{"compound": "Na2InAlSe4", "space_group": "I-4", "method": "r2SCAN", "calculated E_g (direct) [eV]": 2.543}
{"compound": "V2MoRh", "space_group": "Fm-3m", "method": "vdW-DF2", "volume per atom [Å³ per atom]": 15.1}
{"compound": "MnFe2Si", "space_group": "Fm-3m", "method": "PBEsol+DMFT", "maximum PM-phase persistent d-shell moment [μB]": 2.665, "maximum equal-time d-shell moment [μB]": 3.010}
{"compound": "ScGa4AlP6", "space_group": "P3m1", "method": "r2SCAN", "formation energy per atom [eV atom⁻¹]": -0.64}
{"compound": "Ca4N2HCl", "space_group": "R-3m", "method": "PBEsol", "low-frequency dielectric constant": 15.0}
{"compound": "YLu3O8", "space_group": "Cm", "method": "MACE-MPA-0 (machine-learned potential)", "lowest optical phonon frequency at Γ (imaginary shown as negative) [cm^-1]": 88.77}
{"compound": "Pb5SSe2Te2", "space_group": "R-3m", "method": "SOGGA11-X", "calculated bandgap [eV]": 2.20}
{"compound": "In4Ga2P3As3", "space_group": "Pmm2", "method": "PBEsol", "calculated bandgap [eV]": 0.16}
{"compound": "lithium oxide", "space_group": "P42/mnm", "system": "-3.6% biaxial strain in the (110) plane", "expt.": "unstrained Li2O (Fm-3m): band gap = 8.0 eV", "method": "PBE0", "calculated bandgap [eV]": 5.74}
{"compound": "PNO", "space_group": "P32", "method": "r2SCAN", "remark": "without LO-TO splitting", "ω_max(Γ) [cm^-1]": 1347}
{"compound": "Cd2Ge2PAs3", "space_group": "C2", "method": "AK13", "effective mass of electrons [m_0]": 0.08}
{"compound": "Y2SiS", "space_group": "I41/amd", "method": "LDA", "volume per atom [Å³ per atom]": 21.6}